Computed values

[HSE] LiSrRhF6 (P312, #149) (remark: doubtful): hole conductivity effective mass (directional harmonic mean) = 6.697 m_0
[GGA-PBEsol] YMoB4 (P6/mmm, #191): volume = 10 Å3/atom; vs experimental value: YMoB4 (Pbam): volume 10.51 Å³/atom (diffraction)
[r²SCAN] Au2ZnSnTe4 (I-4, #82): E_form = -0.2 eV per atom
[LDA] ZrScRh10 (C2/m, #12), -2.25% [100] uniaxial strain: volume = 14 Å3/atom